Calculated properties

| compound | space group | method | cell volume per atom [Å³ per atom] | lab value |
|---|---|---|---|---|
| Co1 Cu1 In2 Se5 | P1 | r2SCAN+rVV10 | 23 | - |
| Ti5Si2O | Pbam | r2SCAN | 14 | - |
| NdMn2SnSi | I4mm | r2SCAN | 20 | - |
| Nb1 O5 Sc2 | Pbcn | r2SCAN | 13 | - |
| beta-MoB2 | - | r2SCAN | 9 | MoB2 (P6/mmm): volume = 8.14 Å³/atom (diffraction) |
| O4 Sn2 Zr1 | C2/m | r2SCAN+rVV10 | 16 | - |
| PdGeSb2S6 | R-3m | r2SCAN+rVV10 | 21 | - |
| O32 V25 | P1 | r2SCAN+U | 10 | - |
| Cr1 O4 Ti1 | Cc | r2SCAN+U | 10 | - |
| Mg1 S4 Tb2 | Fd-3m | HSEsol | 24 | - |
| Be4 Ga2 Ge3 N10 Si1 | P2_1 | r2SCANh | 9 | - |
| Cr3 Ir1 S6 | R-3 | r2SCAN | 17 | - |
| Ag1 La1 Mg1 Se3 | Pnma | r2SCAN+rVV10 | 24 | - |
| In6 Se11 Tl8 | Cm | HSE06+D3 | 29 | - |
| TmTe | P63/mmc | r2SCAN | 28 | TmTe (Fm-3m): volume = 27.67 Å³/atom (diffraction) |
| Ba3 C1 S1 | C2/m | r2SCAN | 41 | - |
| Be2 O7 Si1 Y2 | P-42_1m | r2SCAN | 11 | volume = 10.50 Å³/atom (diffraction) |
| Ga5 Mg2 Ni6 | Pm-3 | r2SCAN | 13 | - |
| B12 Be2 Sc1 | Fm-3m | r2SCAN | 7 | - |
| Cu1 Na1 Ni3 O8 | P6_3/mmc | r2SCAN+U | 12 | - |
| Ca1 In2 Sb2 | R-3m | r2SCAN+rVV10 | 32 | - |
| Al3 Ni2 O12 Y3 | R-3 | r2SCAN | 11 | - |
| Dy1 N2 Zr3 | P6_3/mmc | r2SCAN | 17 | - |
| Ir1 O5 Sc2 | Cm | HSE06 | 12 | - |